| formula | symmetry | case | functional | remark | highest phonon wavenumber at q = 0 (without LO–TO splitting) [1/cm] | experiment |
|---|---|---|---|---|---|---|
| Al1 Cu1 F4 | Cmmm, No. 65 | - | SevenNet-l3i5 (machine-learned potential) | without LO-TO splitting | 592 | - |
| Sr2HfPbO6 | P4/mmm | - | PBEsol | without LO-TO splitting | 764 | - |
| Tl2Te5 | I4/m | - | rev-vdW-DF2 | without LO-TO splitting | 144 | - |
| S1 Se1 Sn2 | Pmn21, No. 31 | - | LDA | without LO-TO splitting | 250 | - |
| Co1 Fe1 Pd2 | Fm-3m, No. 225 | - | EAM (force field) | without LO-TO splitting | 229 | - |
| magnesium metasilicate | R3c, No. 161 | uniaxially strained by -2.4% along [1-100] | MACE-MPA-0 (machine-learned potential) | without LO-TO splitting | 836 | unstrained MgSiO3 (R-3): highest zone-centre phonon 802 cm⁻¹ (powder, 293 K, Raman spectroscopy) |
| titanium orthosilicate | Cmmm, No. 65 | - | revPBE | without LO-TO splitting | 821 | - |
| β-Si3N4 | P63/m | at 9 GPa | PBEsol | without LO-TO splitting | 1082 | Si3N4 (P63/m) at ambient pressure: highest zone-centre phonon 1047 cm⁻¹ (Raman) |
| Au1 In1 O1 | P4/mmm, No. 123 | - | PBEsol | without LO-TO splitting | 271 | - |
| C4 Si1 Ti6 V1 | P-6m2, No. 187 | - | SevenNet-l3i5 (machine-learned potential) | without LO-TO splitting | 675 | - |
| sphalerite (zinc sulfide) | - | - | PBEsol | without LO-TO splitting | 277 | highest zone-centre phonon 277 cm⁻¹ (Raman scattering at room temperature) |
| Co2 Ge1 Pd1 | Fm-3m, No. 225 | - | PBE | without LO-TO splitting | 231 | - |
| C1 Nb1 Ta1 | P2/m, No. 10 | - | PET-OMat-S (machine-learned potential) | without LO-TO splitting | 662 | - |
| Mg4 O8 Si1 Zr1 | C2/m, No. 12 | - | PBE | without LO-TO splitting | 704 | - |
| Br1 I2 Tl3 | P4/mmm, No. 123 | - | PBEsol | without LO-TO splitting | 98 | - |
| In1 S6 Ti2 Tl1 | Pmm2, No. 25 | - | PET-OMat-S (machine-learned potential) | doubtful: it relaxed to a cell whose proportions differ from the given one's by over 8%; without LO-TO splitting | 506 | - |
| Ga1 O3 Sc1 | Cm, No. 8 | - | r2SCAN | without LO-TO splitting | 757 | - |
| lutetium niobate | P-4m2, No. 115 | - | PBEsol | without LO-TO splitting | 643 | - |
| zirconium diselenide | - | 2D sheet | PBEsol | without LO-TO splitting | 257 | - |
| hcp yttrium | P63/mmc, No. 194 | - | MACE-MPA-0 (machine-learned potential) | without LO-TO splitting | 105 | - |
| cubic silver oxide | Pn-3m, No. 224 | strained +2.4% in shear between [001] and [110] | r2SCAN | without LO-TO splitting | 553 | unstrained Ag2O (Pn-3m): highest zone-centre phonon 540 cm⁻¹ (powder, 300 K, far-infrared absorption) |
| alpha-tin | - | +1.5% (001) biaxial strain | GFN1-xTB (tight binding) | without LO-TO splitting | 213 | Sn (diamond cubic (alpha-Sn), Fd-3m): highest zone-centre phonon 198 cm⁻¹ (film, 300 K, Raman spectroscopy) |
| Pd1 Pt1 Sn2 | P-3m1, No. 164 | - | PET-OMat-S (machine-learned potential) | without LO-TO splitting | 195 | - |
| In3Br2I | P-6m2 | - | SevenNet-0 (machine-learned potential) | without LO-TO splitting | 95 | - |
| As1 Si1 Ta1 | P4/nmm, No. 129 | - | PBEsol | without LO-TO splitting | 429 | As1 Si1 Ta1 (P4/nmm): highest zone-centre phonon 420 cm⁻¹ (nanostructure, Raman) |
| Ge5 Si1 | P-3m1, No. 164 | under biaxial strain of -3% in the (0001) plane, other dimensions fixed | PET-OMAD-S (machine-learned potential) | without LO-TO splitting | 412 | - |
| Br2 Cd3 Cl2 F2 | Fmmm, No. 69 | uniaxially strained by +2% along [010] | r2SCAN | without LO-TO splitting | 504 | - |
| Cu2 La1 | P6/mmm, No. 191 | - | PET-OMat-S (machine-learned potential) | without LO-TO splitting | 177 | - |
| BaSrHf2O6 | Pmm2 | - | MACE-MPA-0 (machine-learned potential) | without LO-TO splitting | 770 | - |
| Al1 Co1 Mn1 Ta1 | F-43m, No. 216 | - | PBE | without LO-TO splitting | 325 | - |
| S2 Se1 Te3 Zn6 | P31m, No. 157 | -1.6% (0001) biaxial strain | PBEsol | without LO-TO splitting | 307 | - |
| Mo1 O6 W1 | Amm2, No. 38 | under biaxial strain of +2% in the (001) plane, other dimensions fixed | r2SCAN | without LO-TO splitting | 921 | - |